{"compound": "silver orthoarsenate", "space_group": "P4̄3n", "method": "DFT (r2SCAN)", "computed bandgap [eV]": 0.00, "measured": "band gap 1.6 eV (powder)"}
{"compound": "Sb₂SeTe₂", "space_group": "R3m", "system": "free-standing 2D crystal, layer count 2", "method": "hybrid DFT (HSE06)", "computed bandgap [eV]": 0.56, "measured": "bulk Sb2SeTe2 (alloy, R-3m): band gap 0.42 eV (98 K, FTIR)"}
{"compound": "CdZn₃O₄", "space_group": "P4̄3m", "method": "PBE0", "computed bandgap [eV]": 2.54, "measured": "CdZn3O4 (alloy, P63mc): band gap 2.46 eV (film, near-band-edge luminescence)"}
{"compound": "NbTi₂CN₂(101̄0) surface", "space_group": "P3̄m1", "system": "film thickness 7.9 Å", "method": "optB88-vdW", "computed bandgap [eV]": 0.00}
{"compound": "GaS", "space_group": "R-3m", "system": "sheet, 2 layers", "method": "HSE06@PBE", "computed bandgap [eV]": 2.92, "measured": "GaS (3-layer polytype, R-3m): band gap 2.55 eV (film, room-temperature photoluminescence)"}
{"compound": "sinoite (disilicon dinitride oxide)", "system": "(010) facet, film thickness 11.0 Å", "method": "HSE06@PBE", "computed bandgap [eV]": 4.63}
{"compound": "wurtzite cadmium(II) telluride(101̄0) surface", "system": "film thickness 16.2 Å", "method": "DFT (PBE)", "computed bandgap [eV]": 1.07, "measured": "CdTe (P63mc): band gap 1.47 eV (film, UV-Vis absorption)"}
{"compound": "Ni₃PdSi₄(010) surface", "space_group": "P2₁/m", "system": "film thickness 6.8 Å", "method": "DFT (PBE)", "computed bandgap [eV]": 0.00}
{"compound": "TiCs₂BrI₅", "space_group": "I4mm", "method": "DFT (PBE)", "computed bandgap [eV]": 0.68}
{"compound": "GaSc₂N₃(010) surface", "space_group": "Immm", "system": "film thickness 8.9 Å", "method": "DFT (PBEsol)", "computed bandgap [eV]": 0.85}
{"compound": "MgZn5O6", "space_group": "P-4m2", "method": "DFT (PBE)", "computed bandgap [eV]": 1.30}
{"compound": "ZrSiC₂(101̄0) surface", "space_group": "P6₃mc", "system": "film thickness 8.8 Å", "method": "HSE06@PBE", "computed bandgap [eV]": 1.26}
{"compound": "NiCo₂(0001) surface", "space_group": "P3̄m1", "system": "film thickness 18.0 Å", "method": "DFT-LDA", "computed bandgap [eV]": 0.00}
{"compound": "C49 titanium disilicide(001) surface", "system": "film thickness 7.1 Å", "method": "rVV10", "computed bandgap [eV]": 0.00, "measured": "bulk TiSi2 (C49, Cmcm): band gap 0 eV (metallic, no gap)"}
{"compound": "MoSTe", "space_group": "Cm", "method": "HSE06@PBE", "computed bandgap [eV]": 1.09}
{"compound": "ZrHf₃Pb₄S₁₂", "space_group": "Pm", "method": "HSE03", "computed bandgap [eV]": 1.49}
{"compound": "GeSiO₄(001) surface", "space_group": "P2₁", "system": "film thickness 7.0 Å", "method": "PBE0@PBE", "computed bandgap [eV]": 5.67}
{"compound": "RuZrN₂(112̄0) surface", "space_group": "R3̄m", "system": "film thickness 10.0 Å", "method": "DFT (PBE)", "computed bandgap [eV]": 0.00}
{"compound": "hafnium zirconate", "space_group": "I4₁/a", "method": "DFT (PBEsol)", "remark": "doubtful", "computed bandgap [eV]": 4.24}
{"compound": "InGa₃N₄(010) surface", "space_group": "Cm", "system": "film thickness 6.6 Å", "method": "DFT (r2SCAN)", "computed bandgap [eV]": 1.47, "measured": "InGa3N4 (alloy, P63mc): band gap 2.55 eV (film, 105 nm, 295 K, optical transmission)"}
{"compound": "Hg₃O₂Cl₂(001) surface", "space_group": "P2₁/c", "system": "film thickness 9.6 Å", "method": "PBE+D4", "remark": "doubtful: the cells may differ in a second way, such as a distortion that only some of them made, so their differences needn't come from the stated change", "computed bandgap [eV]": 1.73}
{"compound": "AlInAsSb(112̄0) surface", "space_group": "P3m1", "system": "film thickness 10.8 Å", "method": "DFT (PBEsol)", "computed bandgap [eV]": 0.91}
{"compound": "Heusler Ni₂MnGe(110) surface", "space_group": "Fm3̄m", "system": "film thickness 8.1 Å", "method": "DFT-LDA", "computed bandgap [eV]": 0.00}
{"compound": "h-magnesia(101̄0) surface", "space_group": "P6₃/mmc", "system": "film thickness 18.1 Å", "method": "DFT-LDA", "computed bandgap [eV]": 3.09, "measured": "bulk MgO (rock-salt, Fm-3m): band gap 7.8 eV (approximate)"}
{"compound": "GaZr₂", "space_group": "I4/mcm", "method": "DFT (PBE)", "computed bandgap [eV]": 0.00, "measured": "band gap 0 eV (C16, a metal, no gap)"}
{"compound": "ZrHf₂S₆", "space_group": "C2/m", "system": "free-standing 2D crystal, 1-layer-thick film", "method": "DFT (PBE)", "computed bandgap [eV]": 1.20}
{"compound": "SnSiO₄(100) surface", "space_group": "P4̄2₁m", "system": "film thickness 9.1 Å", "method": "DFT (PBE)", "computed bandgap [eV]": 1.84}
{"compound": "Si₂GeO₆", "space_group": "C2", "method": "GW (G₀W₀@PBE)", "computed bandgap [eV]": 7.83}
{"compound": "Mn₂Na₆C₂AsPO₁₄", "space_group": "Pm", "method": "DFT (PBEsol)", "computed bandgap [eV]": 1.40}
{"compound": "MoHfSi(001) surface", "space_group": "Pnma", "system": "film thickness 4.1 Å", "method": "DFT (PBEsol)", "computed bandgap [eV]": 0.00}
{"compound": "B₂AsN", "space_group": "Cm", "method": "DFT (PBEsol)", "computed bandgap [eV]": 1.85}
{"compound": "BiSb₃Sn₄O₁₄", "space_group": "R3̄m", "method": "BLYP", "computed bandgap [eV]": 2.21}